Simulation summary

In experiments on ZrO2 (P21/c), the volume is 11.72 Å³/atom (diffraction).
Task: estimate the HSE06 hybrid DFT result for baddeleyite (zirconium(IV) oxide).
Answer: volume 11.7 Å³ per atom

Q: What does r2SCAN meta-GGA give for TaSn₂MnO₈ (Imm2, No. 44)?
A: The volume is 11.6 Å³ per atom.

Q: What does r2SCAN meta-GGA give for Nb₂S₅ (Pnma, No. 62) (remark: doubtful: it includes the strain energy of another functional's geometry)?
A: The formation energy is -0.87 eV per atom.

Task: estimate the r2SCAN meta-GGA result for NbZr₂HfO₈ (I4/mmm, No. 139).
Answer: formation energy -3.46 eV per atom

Q: What does DFT-LDA give for Ni₃VTi₂ (R-3m, No. 166) (+2% axial strain along [1-100] at fixed cross-section)?
A: The theoretical band gap is 0.00 eV.

Task: estimate the GW (G0W0 from r²SCAN) result for C₅H₄N₂O₃Se₂ (P-1, No. 2).
Answer: theoretical smallest direct gap 4.504 eV

Q: What does SCAN give for CdCoF5 (Immm) (spins alternating (001) planes)?
A: The magnetic moment is 0.00 μB per atom.

Q: What does r²SCAN+D3(BJ) give for GaBN₂ (P-6m2, No. 187) (remark: doubtful)?
A: The hole mass (harmonic mean over directions) is 0.508 m_e.

Q: What does MS2 give for Sn₂GeC (P-6m2, No. 187)?
A: The density of states within about 0.2 eV of the Fermi level is 0.361 states/eV per atom.

Task: estimate the HISS result for SnAlCu₆ (P-6m2, No. 187).
Answer: theoretical band gap 0.00 eV

Task: estimate the HSE06 hybrid DFT result for MoWNbTa (F-43m, No. 216) (uniaxially strained by +1.5% along [001]).
Answer: volume 16.7 Å³ per atom

Task: estimate the r2SCAN meta-GGA result for Na₂CsAsSe₄ (I-42m, No. 121).
Answer: elastic Debye temperature 156.7 K

Q: What does r2SCAN meta-GGA give for MoPbF₆ (P312, No. 149)?
A: The density is 5.087 g/cm³, the mean distance to the nearest neighbour is 2.028 Å, the lattice constant a is 5.381 Å, the lattice constant c is 5.430 Å and the shortest distance from Pb to another atom is 2.460 Å.

Task: estimate the MS0 result for Y₂GeC (P6₃/mmc, No. 194).
Answer: density of states within about 0.2 eV of the Fermi level 0.184 states/eV per atom

In experiments on unstrained Rb2SnCl6 (Fm-3m), the optical gap is 4.42 eV (powder, diffuse reflectance).
Q: What does HSE03 give for vacancy-ordered double perovskite rubidium hexachlorostannate(IV) (Fm-3m, No. 225) (keeping the Cs₂SnCl₆ lattice)?
A: The theoretical band gap is 3.75 eV.

Task: estimate the PET-MAD-S 1.6 (machine-learned potential) result for InCaCl₆ (Fm-3m, No. 225).
Answer: bulk modulus 27 GPa

Experiment gives CaZrO3 (Pnma) a = 4.02 Å (perovskite, on the paper's own axes) and a density of 4.621 g/cm³ (perovskite type, X-ray cell volume).
Q: What does HSE06 hybrid DFT give for orthorhombic perovskite calcium zirconium trioxide?
A: The lattice constant a is 5.764 Å, the lattice constant b is 8.012 Å, the lattice constant c is 5.583 Å, the density is 4.619 g/cm³, the mean distance to the nearest neighbour is 2.142 Å and the shortest distance from O to its first shell of neighbours is 2.091 Å.

Q: What does DFT (PBEsol) give for Hf3CdHg2Ga6 (C2/m)?
A: The density of states within about 0.4 eV of the Fermi level is 0.331 states/eV per atom.

Task: estimate the DFT (PBEsol) result for Ti₂V₂O₇ (Fd-3m, No. 227).
Answer: volume 9.8 Å³ per atom

Experimentally, unstrained WC (P-6m2) has a volume of 10.38 Å³/atom (300 K, diffraction).
Q: What does PET-MAD-S 1.6 (machine-learned potential) give for hexagonal tungsten monocarbide ((11-20) biaxial strain, ε = -1.5%)?
A: The volume is 10.3 Å³ per atom.

Q: What does DFT (PBEsol) give for Sn₂Ir₂La (I4/mmm, No. 139) (keeping the LaIr₂Ga₂ lattice)?
A: The elastic constant C33 is 410.0 GPa, the elastic constant C44 is 72.98 GPa, the Poisson's ratio (Hill average) is 0.386, the longitudinal speed of sound in a polycrystal is 5.036 km/s, the transverse speed of sound in a polycrystal is 2.167 km/s and the elastic Debye temperature is 276.3 K.

Task: estimate the HSE06 hybrid DFT result for SnIn₂MgN₄ (Pmm2, No. 25).
Answer: theoretical smallest direct gap 1.398 eV

Task: estimate the GW (G0W0 from r²SCAN) result for Al₄Se₄TeS (Pmm2, No. 25).
Answer: theoretical band gap 3.86 eV

Q: What does rev-vdW-DF2 give for MgSn2O3 (C2/m) (-3% biaxial strain in the (001) plane)?
A: The volume is 16.3 Å³ per atom.